Calculated properties

Formula; Symmetry; System; Method; Remark; Ionization potential [eV]; observed
AlB2N3; -; 2D sheet; PBEsol; -; 5.51; -
Be3Zn3S4Se2; Cm; (010) surface, 5.6 Å film; HSE06@PBE; -; 6.91; -
Ge2BiSbTe5; Cm; (010) surface, 9.1 Å film; HSE06; doubtful; 4.97; -
Na2Se; -; (110) film, about 10 Å thick; r2SCAN; -; 4.79; -
B1 NaH (110) surface; -; 3.4 Å film; revPBE+D3; -; 4.38; -
TaInS2Se2; Pm; 2D sheet, 1 layer; LDA; doubtful; 5.80; -
AgP2BiSe6; R-3; 2D sheet, 4 layers; HSE06@PBE; -; 5.87; -
PbAu2BaO4 (010) surface; C2/m; 3.8 Å film; revPBE; -; 5.05; -
BiSbTe3; C2/m; 2D sheet, 2 layers; HSE06@PBE; -; 4.87; -
alpha-CsCl; Pm-3m; (110) surface, 5.7 Å film; r2SCAN; -; 5.74; CsCl (Pm-3m): ionisation energy = 7.71 eV (photoelectric threshold)
CdZnNa4S4 (001) surface; I222; 16.3 Å film; HSE06@PBE; -; 5.56; -
InGa3As2Sb2; P3m1; (11-20) surface, 4.3 Å film; PBE; -; 5.23; -
CdPbSTe; R3m; (11-20) surface, 6.3 Å film; r2SCAN; -; 5.24; -
zircon-type ScPO4 (110) surface; I41/amd; 4.7 Å film; r2SCAN; -; 8.20; -
ordered Si0.5Ge0.5 (11-20) surface; P-3m1; 7.9 Å film, hydrogen-capped; HSE06; -; 5.16; -
Si2CGe (11-20) surface; R3m; 3.5 Å film; revPBE; -; 4.61; -
M'-TaYO4 (010) surface; P2/c; 11.1 Å film; LDA; -; 7.68; -
In5N4As (100) surface; Imm2; 3.7 Å film; AM05; -; 5.08; -
orthorhombic PbCsBr3 (010) surface; Pnma; 6.8 Å film; revTPSS; -; 5.90; PbCsBr3 (orthorhombic perovskite, Pnma): ionisation energy = 6.53 eV (film, UPS with fitted band onset)
Zn2HgCd2S5 (11-20) surface; R3m; 4.0 Å film; LDA; -; 6.09; -
orthorhombic Bi2Se3 (001) surface; -; 17.1 Å film; PBE; -; 5.30; -
TaLuO4 (010) surface; Pc; 15.1 Å film; r2SCAN; -; 7.64; -
rock-salt GaN; Fm-3m; (001) surface, 12.8 Å film; WC; -; 4.80; "GaN (P63mc): ionisation energy = 7.5 eV (p-type; sum of electron affinity and band gap)"
ZnSe (110) surface; -; 8.1 Å film; HSE06@PBE; -; 6.42; ionisation energy = 6.82 eV ((110) face)
Hg2AsI; R3m; (11-20) surface, 4.4 Å film; r2SCAN; -; 5.76; -
orthorhombic PdS2; Pbca; sheet, 4 layers; optB88-vdW; -; 5.10; -
Pb4SnS3Te2; I4mm; (010) surface, 12.5 Å film; r2SCAN; -; 3.95; -
SiO2 (110) surface; I-4; 6.3 Å film; PBE; -; 8.13; SiO2 (amorphous): ionisation energy = 9.4 eV
Pb3S2Se; I4/mmm; (110) surface, 11.9 Å film; PBEsol; -; 4.40; -
CsCl-type RbBr; Pm-3m; (110) surface, 11.5 Å film; PBE0@PBE; -; 6.51; -
BAs; P63/mmc; 2D sheet, 2 layers; HSEsol; -; 5.31; -
InBP2 (11-20) surface; R3m; 5.5 Å film; PBE; -; 4.21; -